DFT results

Formula  Space group  experiment  Theory  Volume per atom [Å^3/atom]
Pd$_{2}$Sb$_{2}$S$_{5}$  P$\bar{3}$m1  -  r2SCAN  20.7
MgMnSeS  Pna21  -  r2SCAN  23.8
cubic indium digermanate  -  In2Ge2O7 (C2/m): volume 12.73 Å³/atom (300 K, diffraction)  r2SCAN  10.5
Au$_{3}$Lu  Pmmn  -  r²SCAN+rVV10  18.7
antifluorite dirubidium oxide  -  volume 25.52 Å³/atom (diffraction)  r2SCAN  25.6
K2Ca4USi4O16  P-1  volume 14.45 Å³/atom (296 K, diffraction)  r2SCAN  14.5
Ba2HgAs2  Pmm2  -  r²SCAN+rVV10  32.2
Cu3In3Se4Br4  P-4  -  r²SCAN+rVV10  26.6
PdLi$_{2}$P$_{2}$  I4$_{1}$/amd  -  PBEsol  13.8
bismuth(III) bromide  Cmcm  BiBr3 (C2/m): volume 36.37 Å³/atom (diffraction)  HSE06+D3  28.4
PtPb$_{4}$S$_{3}$  Pm$\bar{3}$m  -  r2SCAN  25.1
Pb$_{5}$TaHfTe  P4/nmm  -  PBEsol  27.3
K2OsO2Cl4  I4/mmm  volume 23.76 Å³/atom (diffraction)  rev-vdW-DF2  22.9
TaKSiO$_{5}$  Pna2$_{1}$  -  r2SCAN  14.7
Hg3OCl  P-1  Hg3OCl (C2/c): volume 22.50 Å³/atom (diffraction)  r²SCAN+rVV10  23.3
ScHTe  P-6m2  -  r2SCAN  16.7